Compound; Symmetry; Case; Functional; Result; experiment
Mn₃Ru₇; P3m1; -; optB88-vdW; electronic DOS in a window of about ±0.2 eV centered on the Fermi energy 1.023 states/eV per atom; -
Al₃Ti₅C; P6₃/mcm; -; PET-OMAD-S (machine-learned potential); bulk modulus 108 GPa; -
W₂ZrS₄Se₂; P-3m1; -; rMS-RPBEl; calculated VBM–CBM gap 0.0 eV; -
NaO₂Cl; C2/c; -; MACE-MPA-0 (machine-learned potential); bulk modulus 22 GPa; -
V8Ag; I4/mmm; -; PET-MAD-S 1.6 (machine-learned potential); "Voigt–Reuss–Hill shear modulus 47.92 GPa; VRH-averaged elastic modulus E 130.3 GPa; c11 217.1 GPa; c12 114.3 GPa; c13 126.0 GPa; c33 226.6 GPa"; -
ordered Hf₀.₅Ti₀.₅Rh₃; P4/mmm; +2.4% (001) biaxial strain; rMS-RPBEl; electronic DOS in a window of about ±0.2 eV centered on the Fermi energy 0.890 states/eV per atom; -
W3Se3S2Te; Cm; +6.75% shear strain between [100] and [010]; LDA; "directional harmonic mean hole mass ⟨1/mh*⟩⁻¹ 0.824 mₑ; strain energy Es 23.52 meV/atom; shear stress 5.703 GPa"; -
K2NiF4-type dicalcium silicate; I4/mmm; -; LDA; cell volume per atom 10 A^3/atom; Ca2SiO4 (P21/c): volume = 14.02 Å³/atom (298 K, diffraction)
GaSrSiH; P3m1; -; rev-vdW-DF2; calculated VBM–CBM gap 0.4 eV; -
CdKCO₃F; P-6m2; P = 6 GPa; GGA-PBEsol; cell volume per atom 13 A^3/atom; CdKCO3F (P-6m2) at ambient pressure: volume = 14.44 Å³/atom (293 K, diffraction)
GaAlCu₂Co₂Ru₂; P4mm; -; GGA-PBEsol; ΔHf 0.0 eV per atom; -
BaGeS₂O₈; R-3m; -; MACE-MPA-0 (machine-learned potential); "Voigt–Reuss–Hill shear modulus 15.90 GPa; VRH-averaged elastic modulus E 43.46 GPa; c11 76.05 GPa; c12 31.29 GPa; c13 39.14 GPa; c33 139.7 GPa"; -
Cs2CaZn2S4; C2/m; on the lattice of Cs2CaCd2S4; optB88-vdW; calculated VBM–CBM gap 2.2 eV; -
Nb2Ti4Co3; P-3m1; -; r²SCAN; "electronic DOS in a window of about ±0.2 eV centered on the Fermi energy 0.857 states/eV per atom; spin polarisation in the vicinity of the Fermi level -21.54 %; maximum atom-resolved spin moment 1.434 μB"; -
KScTe2; R-3m; on the lattice of RbScTe2; r²SCAN; "Voigt–Reuss–Hill shear modulus 17.84 GPa; VRH-averaged elastic modulus E 43.54 GPa; c11 56.70 GPa; c12 14.44 GPa; c13 11.61 GPa"; -
magnesium gallium selenide (MgGa₂Se₄); P-42m; -; HSE; ΔHf -0.9 eV per atom; -